monoclinic ordered In0.5Al0.25Ga0.25As in No. 6 by PBE0@PBE => calculated direct band gap 1.688 eV
rocksalt rubidium bromide in No. 225 by GW (G0W0 from LDA) => calculated direct band gap 6.681 eV; vs experiment: band gap 7.7 eV (single crystal)
orthorhombic ordered Zr0.5Ti0.5O2 in No. 31, +2.25% shear strain between [100] and [010] by HSE06+D3(BJ) => calculated direct band gap 5.061 eV; vs experiment: unstrained Zr0.5Ti0.5O2 (alloy, Pbcn): band gap 3.65 eV (diffuse reflectance at room temperature)
rocksalt sodium iodide by HSE => calculated direct band gap 4.894 eV; vs experiment: band gap 5.9 eV (300 K, Tl-activated scintillator)
trigonal ordered Mg0.25Zn0.75S0.5Se0.5 in No. 156, -1.5% uniaxial strain along [0001] by HSE => calculated direct band gap 2.645 eV
cubic ordered Sn0.25Si0.75C in No. 215, +1.6% uniaxial strain along [111] by GGA-PBE => calculated direct band gap 1.740 eV
trigonal ordered SnS1.5Se0.5 in No. 156, +0.5% biaxial strain in the (0001) plane by PBE0@PBE => calculated direct band gap 2.477 eV
monoclinic ordered WS0.25Se1.5Te0.25 in No. 8 by HSE06@PBE => calculated direct band gap 1.669 eV
orthorhombic ordered Si0.5Ge0.5 in No. 51, -2.4% uniaxial strain along [001], other dimensions held by HSE => calculated direct band gap 1.017 eV
cubic lanthanum aluminate in No. 221 by HSE => calculated direct band gap 5.082 eV; vs experiment: LaAlO3 (perovskite, R-3c): band gap 5.6 eV
BaSrHf2O6 in P4/mmm, +1.6% biaxial strain in the (001) plane by GGA-PBEsol => calculated direct band gap 3.814 eV
alpha-GeSe in Pnma by r²SCAN => calculated direct band gap 1.206 eV; vs experiment: smallest direct gap 1.15 eV (single crystal, room-temperature absorption)
cubic lithium bismuthide by DFT-LDA => calculated direct band gap 1.384 eV
trigonal GaScYN3 in No. 156, on the lattice of YScInN3 by AM05 => calculated direct band gap 1.695 eV
trigonal ZrPbBr6 in No. 149 by GW (G0W0 from PBE) => calculated direct band gap 4.514 eV
tetragonal Al2GaBiSb4 in No. 115 by r²SCAN => calculated direct band gap 0.677 eV
In2SeS in R3m by PBE+D3 => calculated direct band gap 0.456 eV
monoclinic TaLa2PO8 in No. 8 by PBEsol0 => calculated direct band gap 5.530 eV
ZrSi3O8 in P3, +1.6% uniaxial strain along [0001], other dimensions held by GGA-PBE => calculated direct band gap 4.958 eV
rocksalt potassium fluoride by GGA-PBEsol => calculated direct band gap 6.143 eV; vs experiment: band gap 10.7 eV (rocksalt)
ZrTi3O8 in Cm, -3% biaxial strain in the (010) plane by GGA-PBEsol => calculated direct band gap 2.581 eV
HfPtS4 in P2/m, +1.5% biaxial strain in the (100) plane, other dimensions held by HSE06@PBE => calculated direct band gap 1.921 eV
tetragonal PbHfSr2O6 in No. 123, on the lattice of Sr2HfTiO6 by HSEsol => calculated direct band gap 3.986 eV
monoclinic ordered Cd0.25Zn0.75S in No. 6, on the lattice of CdZn3Se4 by GGA-PBEsol => calculated direct band gap 1.204 eV; vs experiment: Cd0.25Zn0.75S (alloy, P63mc): band gap 3.2 eV (film, optical absorption)
Tl3SbS3 in R3m, +0.75% uniaxial strain along [11-20] by DFT-LDA => calculated direct band gap 1.137 eV
tetragonal Ti2PbCaO6 in No. 123, at 8 GPa by GW (G0W0 from PBE) => calculated direct band gap 3.205 eV
tetragonal rutile tin dioxide, +1.5% biaxial strain in the (001) plane by PBE0 => calculated direct band gap 2.945 eV; vs experiment: unstrained SnO2 (P42/mnm): band gap 3.6 eV (300 K, optical)
B4 zinc oxide by r²SCAN => calculated direct band gap 1.226 eV; vs experiment: band gap 3.3 eV (adamantine, 300 K)
rhombohedral CuBa2O2Cl in No. 166, -1% biaxial strain in the (0001) plane by GGA-PBEsol => calculated direct band gap 2.337 eV
CdCl2 in R-3m, +2% biaxial strain in the (0001) plane, other dimensions held by HSE06@PBE => calculated direct band gap 4.740 eV; vs experiment: unstrained CdCl2 (R-3m): band gap 6.4 eV (single crystal, near-normal-incidence reflectance)
PbO, sheet, +0.5% biaxial strain in its plane by GGA-PBEsol => calculated direct band gap 2.879 eV
orthorhombic Si2CN4 in No. 41, -2% biaxial strain in the (001) plane by GGA-PBE => calculated direct band gap 4.503 eV